DFT results

SevenNet-0 (machine-learned potential) run on ordered Sn0.5Ge0.4Si0.1 [Cm], In-for-Sn substitution (site 3 of 5), 1 in every 15 substituted finished: substitution energy E_sub = 0.1 eV
DFT-PBEsol run on C15 Rh2Sr, neutral missing Sr atom, supercell size: 24 atoms finished: density of states within about 0.4 eV of the Fermi energy = 1.343 states/eV per atom
DFT (r2SCAN) run on monoclinic HfO2 finished: lattice parameter a = 5.114 Å, b lattice parameter = 5.182 Å, length of lattice vector c = 5.296 Å [measured: a = 5.116, b = 5.172, c = 5.295 Å (on the paper's own axes)]
DFT-PBE run on MoW2GeSi5 [Cm], neutral Si-on-W antisite defect (next to 1 Ge and 9 Si), supercell size: 27 atoms finished: density of states within about 0.4 eV of the Fermi energy = 0.264 states/eV per atom